Calculated properties

Formula; Space group; System; Theory; Result; experiment
BNi6Si2; P-62m, #189; -; PET-OMat-S (machine-learned potential); average volume per atom 10.3 Å^3/atom; volume 10.38 Å³/atom (diffraction)
CHf5N4; R-3m, #166; (0001) in-plane biaxial strain of -3.6%, no out-of-plane cell relaxation; GGA-PBEsol; "electronic density of states near the Fermi level (within about 0.2 eV) 0.267 states/eV per atom; strain energy Es 68.15 meV per atom; mean biaxial stress (tension positive) -27.75 GPa"; -
w-aluminum nitride; -; -; GGA-PBE; enthalpy of formation -1.41 eV per atom; formation enthalpy -318.4 kJ/mol (wurtzite, 300 K)
Fe2Ni; C2/m, #12; biaxially strained by +0.5% in the (001) plane; GGA-PBEsol; calculated energy gap 0.00 eV; -
ClCuLaSb; R3m, #160; -; revPBE; average volume per atom 39.8 Å^3/atom; -
dinickel germanide (Ni2Ge); P63/mmc, #194; biaxially strained by +2% in the (0001) plane; WC; calculated energy gap 0.00 eV; -
In2GaAl4As7; Imm2; -; GGA-PBE; "D_calc 4.394 g cm⁻³; avg. NN distance rNN 2.507 Å; unit-cell edge length a 4.142 Å; b-axis length 29.00 Å; c-axis length 5.863 Å; average distance from the As site to its 4 nearest neighbors 2.540 Å"; -
α-Ta2C; P-3m1; -1.5% biaxial strain in the (0001) plane, other dimensions held; DFT-LDA; "strain energy Es 13.71 meV per atom; mean biaxial stress (tension positive) -11.31 GPa"; -